DFT results

KHI2 [I4/mcm] | vdW-DF-cx | bulk elastic modulus: 12 GPa
CuAg$_{3}$Ge$_{2}$S$_{6}$ [#1] | PBEsol | volume per atom: 20.6 A^3/atom
Hg$_{3}$Zn$_{5}$S$_{6}$Se$_{2}$ [#156], Al$_\text{Hg}$ (site 3 of 3), 1 in 9 | r2SCAN | lattice parameter a: 3.952 Å | c lattice constant: 26.59 Å | average of the 4 shortest interatomic distances from the doping site: 2.362 Å | relative change in volume per atom: -0.342 %
Ti$_{4}$Fe$_{2}$As$_{3}$ [#38] | r²SCAN+rVV10 | magnetic moment: 0.45 μ_B/atom
HfSeTe [#6] | r²SCAN+rVV10+SOC | mean density of states in a window of roughly ±0.4 eV centred on E$_{F}$: 0.150 states/eV per atom
Ag$_{5}$Te$_{2}$Se [#15] | OFR2 | mean density of states in a window of roughly ±0.4 eV centred on E$_{F}$: 0.379 states/eV per atom
MgYCuP$_{2}$ [#156], (11$\bar{2}$0) surface, 8.0 Å film | PBEsol | ionization potential: 3.87 eV
V$_{2}$Fe$_{3}$Si [#194], (10$\bar{1}$0) surface, 8.0 Å film | r2SCAN (remark: doubtful) | mean density of states in a window of roughly ±0.2 eV centred on E$_{F}$: 0.791 states/eV per atom | spin polarization near the Fermi level: -19.50 % | highest spin magnetic moment among all atomic sites: 3.186 Bohr magnetons
Zn2Cr3AlSe8 [R-3m] | r2SCAN | magnetic moment: 0.64 μ_B/atom
IrPdCuGa [#216], (110) surface, 10.6 Å film | r2SCAN | calculated energy band gap: 0.00 eV
YNb2Ru3 [P4/mmm] | PBEsol (remark: without LO-TO splitting) | maximum zone-center phonon frequency (no LO-TO splitting): 228 1/cm
Ti$_{2}$PdSi$_{2}$ [#127], neutral v$_\text{Pd}$, 30-atom cell, from the pure elements | OFR2 (remark: doubtful: it includes the strain energy of another functional's geometry) | ΔE$_{f}$: 3.02 eV
VCr$_{2}$Mn [#139] | HSE06 | calculated energy band gap: 0.00 eV
K$_{2}$HfPoO$_{6}$ [#225] | AM05 | calculated max. energy gap near E$_{F}$: 2.427 eV | calculated highest occupied to lowest unoccupied eigenvalue gap: 0.597 eV
NiCu$_{2}$Al [#8], neutral v$_\text{Cu}$ (next to 3 Al and 9 Cu), 36-atom cell, from the pure elements | LDA (remark: doubtful: it includes the strain energy of another functional's geometry) | ΔE$_{f}$: 1.39 eV
ScZrTe [#129] | PBEsol | calculated energy band gap: 0.00 eV
KInTe$_{2}$ [#122] | PBEsol | volume per atom: 38.9 A^3/atom; vs measured: KInTe2 (I4/mcm): volume 33.53 Å³/atom (diffraction)
fergusonite gadolinium niobate, Bi$_\text{Nb}$, 1 in 4 | PBEsol | net spin magnetic moment per cell: 28 Bohr magnetons | highest spin magnetic moment among all atomic sites: 6.870 Bohr magnetons
Cu2SiSe4 [I-42m], (101) surface, 14.2 Å film | HSE06 | electron work function: 5.89 eV
Nb$_{2}$Co$_{2}$In [#127], (101) surface, 5.6 Å film | HSE06 (remark: doubtful: it includes the strain energy of another functional's geometry) | γ$_{surf}$: 2.08 J/m2
LaRu$_{2}$Ga$_{3}$ [#191], Zn$_\text{Ga}$, 1 in 18 | HSE06 | energy of substitution: 0.58 eV
LaMn$_{2}$Rh$_{3}$ [#191] | r2SCAN | lattice parameter a: 5.527 Å | c lattice constant: 3.978 Å
orthorhombic yttrium orthoaluminate | SevenNet-0 (machine-learned potential) | bulk elastic modulus: 186 GPa; vs measured: bulk modulus 192 GPa
InGa6As4Sb3 [P1], neutral As vacancy (site 1 of 4), 28-atom cell | HSE06 | calculated highest occupied to lowest unoccupied eigenvalue gap: 0.000 eV
matlockite-type BaFI [P4/nmm], (100) surface, 4.6 Å film | PBEsol | ionization potential: 6.42 eV
PtCu$_{2}$Al [#12] | PBEsol | shear sound speed (polycrystalline): 2.274 km/s | Debye temperature (elastic): 324.2 K
RhPtSi [#216], Au$_\text{Pt}$, 1 in 8 | HSE06 | energy of substitution: 1.32 eV
Ce$_{2}$Fe$_{12}$P$_{7}$ [#174] | PBEsol | mean density of states in a window of roughly ±0.4 eV centred on E$_{F}$: 0.938 states/eV per atom
D03 Fe$_{3}$Ge, (110) surface, 6.0 Å film | PBEsol | magnetic moment: 1.58 μ_B/atom
ScRh$_{3}$B$_{4}$ [#176], neutral v$_\text{B}$ (8-fold site), 32-atom cell | HSE06 | mean density of states in a window of roughly ±0.4 eV centred on E$_{F}$: 0.198 states/eV per atom
FePt$_{4}$Ni$_{7}$ [#2] | MACE-MPA-0 (machine-learned potential) | bulk elastic modulus: 215 GPa
La2BiS [R-3m] | HSE06 | mean density of states in a window of roughly ±0.4 eV centred on E$_{F}$: 0.365 states/eV per atom